Simulation summary

TaWS2Te2 (Cm) by r2SCAN+D3(BJ) -> E_f -0.63 eV atom⁻¹
TiNb2Al9 (C2/m) by DFT (LDA) -> E_f -0.43 eV atom⁻¹
RuCoNi (P21/m) by DFT-PBEsol -> E_f 0.14 eV atom⁻¹
PdSn4 (Ccce) by DFT (r2SCAN) (remark: doubtful: it includes the strain energy of another functional's geometry) -> E_f -0.16 eV atom⁻¹ [experiment: formation enthalpy -135 kJ/mol]
ZrO2 (Pca21) by DFT-PBEsol (remark: doubtful: it includes the strain energy of another functional's geometry) -> E_f -3.52 eV atom⁻¹ [experiment: ZrO2 (phase not stated): formation enthalpy -1100.8 kJ/mol (298 K)]
GaAlSbAs (I212121) by DFT-PBE -> E_f -0.27 eV atom⁻¹
SnHfTi2O8 (P3m1) by MACE-MPA-0+D3(BJ) (machine-learned potential) -> E_f -2.73 eV atom⁻¹
ScInTa2O8 (Cm) by DFT-PBEsol -> E_f -2.68 eV atom⁻¹